Simulation summary

Compound & Space group & Method & Result & experimental value \\
\hline
PdPtAg10 & C2/m & MS1 & density of states N(E) averaged over approximately EF ± 0.4 eV 0.271 states/eV per atom; enthalpy of mixing ΔH_mix from the Cmmm end members PdAg5 and PtAg5 -2.545 meV per atom & - \\
AlB2-type MgB2 & - & r2SCAN-L & heat of formation -0.2 eV per atom & formation enthalpy = -51.5 kJ/mol (calorimetry) \\
CaCd3Zn & I4mm & DFT (r2SCAN) & density of states N(E) averaged over approximately EF ± 0.2 eV 0.456 states/eV per atom; Drude ħω_p (rms average over x, y and z) 6.993 eV; bare in-plane plasma frequency ωp,ab 6.955 eV; orientationally averaged ρλ figure of merit 10.06 10⁻¹⁶ Ω m²; product of resistivity and electron mean free path in the ab plane 9.980 10⁻¹⁶ Ω m²; c-axis resistivity scaling figure of merit (ρ0λ) 10.22 10⁻¹⁶ Ω m² & - \\
Gd2B & R-3m & DFT-PBEsol & V/N 25 Å3/atom & - \\